Q: What does r²SCAN give for Os4NdP12 skutterudite?
A: The volume is 15.6 Å³ per atom.

Q: What does r²SCAN give for CaTiN2 (Cmc21)?
A: The volume is 13.8 Å³ per atom.
As measured, CaTiN2 (Pmmn) has a volume of 13.41 Å³/atom (293 K, diffraction).

Task: estimate the r²SCAN result for monoclinic FeYGe2 (P21/m, No. 11).
Answer: volume 18.3 Å³ per atom

Task: estimate the r²SCAN result for monoclinic NpNaO4 (C2/m, No. 12).
Answer: volume 14.4 Å³ per atom

Q: What does r²SCAN+rVV10 give for orthorhombic Ga6ZnCu2Ti3 (Cmmm, No. 65)?
A: The volume is 14.3 Å³ per atom.

Q: What does r²SCAN give for monoclinic InLi6N3 (C2/m, No. 12)?
A: The volume is 9.7 Å³ per atom.

Q: What does r²SCAN give for monoclinic MgWO4·H2O (P21/c, No. 14)?
A: The volume is 11.6 Å³ per atom.

Q: What does HSE06+D3 give for rhombohedral Bi4Ni2MgY3 (R3m, No. 160)?
A: The volume is 23.9 Å³ per atom.